According to DFT-r2SCAN, SrMn2Sb2 in I4/mmm (under 0.5 GPa) has a lattice constant a of 4.317 Å, a lattice constant c of 14.07 Å, a density of 5.587 g/cm³, a mean distance to the nearest neighbour of 2.898 Å and a mean distance from the Sb site to its 4 nearest neighbours of 2.731 Å.
According to DD-r2SCANH, BaTiNb2O8 in P-3m1 (+3% uniaxial strain along [11-20]) has a calculated band gap of 5.65 eV.
According to r2SCAN-L, Ga6N2P3As in P3m1 has a density of states within about 0.4 eV of the Fermi level of 0.055 states/eV per atom.
At the vdW-DF3-opt2 level, B2NP in P-4m2 shows a calculated band gap of 0.52 eV.
According to RPA@PBEsol, Mn3Si in Fm-3m (remark: doubtful: it includes the strain energy of another functional's geometry) has an energy of formation of -0.32 eV per atom. In experiments on it, the formation enthalpy is -136.8 kJ/mol.
According to DFT-HSE06, LaVO4 in I41/a has a calculated band gap of 4.79 eV. In the lab, LaVO4 (monoclinic monazite, P21/c) shows a band gap of 3.4 eV (powder, 300 K, diffuse reflectance).
According to DFT-r2SCAN, LiAgTa2Se6 in R3 (remark: doubtful) has a mean electronic relative permittivity of 15.43 and a long-wavelength refractive index (mean over directions) of 3.929.
At the DFT-r2SCAN level, HgZn3S2Se2 in Pmm2 shows a volume of 22.6 Å³ per atom.
According to PET-OMat-S (machine-learned potential), InAl2P2Bi in I-4m2 has a volume of 26.4 Å³ per atom.
At the optB86b-vdW level, CaSn2N2 in R-3m shows a hole mass (harmonic mean over directions) of 0.382 m_e.
According to DFT (LDA), Ga3AlAs3Sb in R3m has a volume of 23.6 Å³ per atom.
At the DFT-r2SCAN level, YCuS2 in P3m1 shows a calculated band gap of 1.58 eV.
At the DFT-r2SCAN level, CaMg3La2 in P4/mmm (at the lattice parameters of SrMg3La2) shows a resistivity times mean free path, ρλ (along c) of 26.90 10⁻¹⁶ Ω m².
According to DFT-HSE06, Cs3Rb5Te4 in Pm (remark: without LO-TO splitting) has a top optical phonon of 92 cm⁻¹.
According to PET-OMAD-S (machine-learned potential), Ta2O5 in Cmmm (under 3 GPa) (remark: without LO-TO splitting) has a top optical phonon of 852 cm⁻¹.
At the DFT (LDA) level, LiAgGa2S4 in I-42m (under biaxial strain of +2.4% in the (001) plane, other dimensions fixed) shows a calculated band gap of 1.28 eV.